Computed values

| crystal | symmetry | case | theory | remark | result | measured |
|---|---|---|---|---|---|---|
| tetragonal Nb$_2$Ir$_3$Co$_3$ | #115 | - | MACE-MPA-0 (machine-learned potential) | - | K$_0$ 287 GPa | - |
| rhombohedral ordered Sc$_{0.75}$In$_{0.25}$N | #166 | - | PBE | - | direction-averaged hole mass m$_h$ (harmonic mean) 0.402 mₑ | - |
| orthorhombic ordered Sn$_{0.1875}$Si$_{0.3125}$Ge$_{0.5}$ | #25 | - | PBE | - | ΔH$_f$ 0.1 eV atom⁻¹ | - |
| Mn2SiB | Pmn21 | on the lattice of Mn2GaB | PBEsol | - | density of states within about 0.2 eV of the Fermi energy 0.755 states/eV per atom; spin polarisation of the electronic states near the Fermi level -20.69 %; maximum spin magnetic moment on a single atom 1.945 μB | - |
| cubic MoVSi | #216 | - | PBEsol | - | volume per atom 16 Å³ per atom | - |
| fcc iridium | #225 | - | AM05 | - | density of states within about 0.2 eV of the Fermi energy 0.882 states/eV per atom; average Fermi velocity 8.107 10⁵ m/s; Hill shear modulus 251.1 GPa; Hill-averaged Young's modulus 621.3 GPa; single-crystal elastic constant C11 660.3 GPa; single-crystal elastic constant C12 261.4 GPa | shear modulus 209.9 GPa, Young's modulus 517 GPa, C11 580 GPa (fcc, 298 K), C12 242 GPa (fcc, 298 K) |
| monoclinic ZrTiTa$_2$Ir$_4$Si$_4$ | #6 | ε$_{biax}$ = -3% in the (001) plane | PBE | - | unit cell dimension a 6.229 angstrom; unit-cell edge length b 3.753 angstrom; lattice constant c 7.528 angstrom; mass density 13.04 g/cc; mean nearest-neighbor separation 2.486 angstrom; minimum first-shell distance around Ti 2.627 angstrom | - |
| monoclinic GeSSe | #5 | I212121 ordering | PET-MAD-S 1.6 (machine-learned potential) | - | volume per atom 26 Å³ per atom | - |
| tetragonal FePtCo$_6$ | #123 | - | RPBE | doubtful: it includes the strain energy of another functional's geometry | ΔH$_f$ 0.0 eV atom⁻¹ | - |
| rhombohedral AgAlPCl | #160 | - | PBE+D3(BJ) | without LO-TO splitting | highest optical phonon frequency at Γ 402 cm⁻¹ | - |
| orthorhombic InAl$_2$P$_3$ | #25 | - | PBE | - | unit cell dimension a 3.991 angstrom; unit-cell edge length b 11.99 angstrom; lattice constant c 5.647 angstrom; mass density 3.215 g/cc; mean nearest-neighbor separation 2.413 angstrom; minimum first-shell distance around Al 2.376 angstrom | - |
| monoclinic TaNSe | #12 | - | PBEsol | - | ΔH$_f$ -0.7 eV atom⁻¹ | - |
| monoclinic ordered Hf$_{0.5}$Ti$_{0.5}$O$_2$ | #12 | - | PBEsol | - | calculated E$_{gap}$ 2.7 eV | Hf0.5Ti0.5O2 (orthorhombic, Pbcn): optical gap 3.42 eV (film, as deposited, indirect allowed transition, XPS Hf:Ti 0.48:0.52, optical absorption) |
| hexagonal silica | #182 | ε$_{biax}$ = +2.4% in the (0001) plane | SevenNet-0+D3(BJ) (machine-learned potential) | - | strain energy per atom 3.392 meV/atom; average in-plane stress (σ$_{xx}$ + σ$_{yy}$)/2 (tensile > 0) 1.333 GPa | - |
| B-Ta2O5 | C2/c | +1.2% biaxial strain in the (001) plane | r2SCAN | - | calculated min. direct gap 3.685 eV | unstrained Ta2O5 (Amm2): band gap 4.0 eV (powder, diffuse reflectance) |
| spinel cadmium chromium sulfide | - | - | r2SCAN | - | maximum spin magnetic moment on a single atom 3.073 μB | ordered moment 3 μB (normal cubic spinel, single crystal, for Cr, 2 K, SQUID magnetometry) |
| monoclinic SnGe$_2$Si$_3$N$_8$ | #5 | ε$_{biax}$ = +1% in the (001) plane | PBEsol | - | strain energy per atom 2.719 meV/atom; average in-plane stress (σ$_{xx}$ + σ$_{yy}$)/2 (tensile > 0) 4.101 GPa | - |
| monoclinic HfWN$_2$ | #12 | - | PET-OMAD-S (machine-learned potential) | without LO-TO splitting | highest optical phonon frequency at Γ 603 cm⁻¹ | - |
| rhombohedral PbTi$_4$C$_3$Ge$_2$ | #160 | at a pressure of 6 GPa | r2SCAN+rVV10 | - | unit cell dimension a 3.178 angstrom; lattice constant c 55.58 angstrom; mass density 5.942 g/cc; mean nearest-neighbor separation 2.170 angstrom; mean radius of the first coordination shell around the titanium site 2.165 angstrom | - |
| ferric phosphate-II | - | - | PBEsol | not the ground state; doubtful | density of states within about 0.4 eV of the Fermi energy 0.269 states/eV per atom | - |
| cubic strontium magnesium tungstate | #225 | - | revTPSS | doubtful | electron effective mass 1.07 mₑ | - |
| tetragonal Ba$_2$ZrSnO$_6$ | #123 | ε_[110] = +1%, uniaxial | rigid-ion Morse (force field) | - | volume per atom 14 Å³ per atom | - |
| orthorhombic YVO$_3$ | #74 | - | CHGNet 0.3.0 (machine-learned potential) | without LO-TO splitting | highest optical phonon frequency at Γ 707 cm⁻¹ | - |
| trigonal Te | P3121 | - | r2SCAN+D3(BJ)-ATM | without LO-TO splitting | highest optical phonon frequency at Γ 140 cm⁻¹ | highest zone-centre phonon 140 cm⁻¹ (trigonal, 300 K, Raman scattering) |
| CuPt-ordered GaAlAs2 | R3m | - | PBEsol | - | electron effective mass 0.06 mₑ | - |
| trigonal ordered MnSe$_{0.5}$Te$_{0.5}$ | #156 | - | r2SCAN+rVV10 | not the ground state | maximum spin magnetic moment on a single atom 4.507 μB | - |
| MgAg2 | Cmcm | - | PBEsol | - | density of states within about 0.2 eV of the Fermi energy 0.324 states/eV per atom | - |
| cubic sodium selenoantimonate | - | - | MACE-MPA-0 (machine-learned potential) | without LO-TO splitting | highest optical phonon frequency at Γ 229 cm⁻¹ | - |
| trigonal CoPdPt | #156 | - | LDA | - | magnetization M 0.9 μB per atom | - |
| tetragonal SrSnN$_2$ | #129 | at a pressure of 20 GPa | PBEsol | - | volume per atom 14 Å³ per atom | - |
| monoclinic GeSn$_2$N$_4$ | #11 | +3% equibiaxial strain in (001), other strain components zero | PBE | - | mean nearest-neighbor separation 1.973 angstrom; minimum first-shell distance around N 1.871 angstrom; distance from N to its farthest first-shell neighbor 2.105 angstrom | - |
| hexagonal WO3 | P6/mmm | +1.5% shear strain between [11-20] and [1-100] | HSE06@PBE | - | calculated min. direct gap 2.880 eV | unstrained WO3 (P21/c): smallest direct gap 3.5 eV (direct optical gap, photoelectrochemical) |